First-principles data

With PBE+D3, we obtain for BiSbSeTe2 (No. 8) a calculated band gap of 0.26 eV. With HSE06, we obtain for GaGe2SbTe5 (No. 156) (on the lattice of ScGe2SbTe5) (remark: doubtful: the step to a band edge, which was taken from another method's bands, may not hold here) a calculated band gap of 0.00 eV. With PBE0@PBE, we obtain for BaCl2 (No. 189) (-2% uniaxial strain along [0001]) a calculated band gap of 6.50 eV. With rev-vdW-DF2, we obtain for Ga2AlBN4 (No. 8) a calculated band gap of 2.64 eV. Calculations on ordered Sb2Se0.5Te2.5 (No. 166) (-0.75% biaxial strain in the (001) plane) with HSE06 (remark: doubtful: the step to a band edge, which was taken from another method's bands, may not hold here) yield a calculated band gap of 0.00 eV. Calculations on Ga2S2Se (No. 44) (-1.2% biaxial strain in the (100) plane) with PBE yield a calculated band gap of 0.51 eV. With HSE03, we obtain for a sheet of GeSSe a calculated band gap of 0.59 eV. In experiments on unstrained BaCd2P2 (P-3m1), the band gap is 1.51 eV (extrapolated with Varshni's formula, for 0 K, by photoluminescence). With WC, we obtain for BaCd2P2 (No. 164) (+1% biaxial strain in the (11-20) plane) a calculated band gap of 0.43 eV. With PBE+D3(BJ), we obtain for VW2MoS8 (No. 156) (on the lattice of TaW2MoS8) a calculated band gap of 0.00 eV. With rSCAN, we obtain for TiCrCSi (R3m) a calculated band gap of 0.00 eV. With PBE, we obtain for ordered Hg0.8Zn0.2S (No. 160) (-2.4% biaxial strain in the (10-10) plane, other dimensions held) a calculated band gap of 0.00 eV. Calculations on a sheet of SnGeSb4Te8 (+2% uniaxial strain along a shortest lattice vector) with rev-vdW-DF2 yield a calculated band gap of 0.48 eV. Calculations on TiSn2S4Se2 (P3m1) (+2.25% shear strain between [1-100] and [0001]) with HSE03 yield a calculated band gap of 0.70 eV. With HSE06@PBE, we obtain for Mg2Cd2Se3Te (P3m1) a calculated band gap of 1.75 eV. Calculations on ordered WS0.5Se1.5 (No. 164) with GFN1-xTB (tight binding) yield a calculated band gap of 1.11 eV. Calculations on Nb4WSi5 (R-3m) with PBE yield a calculated band gap of 0.00 eV.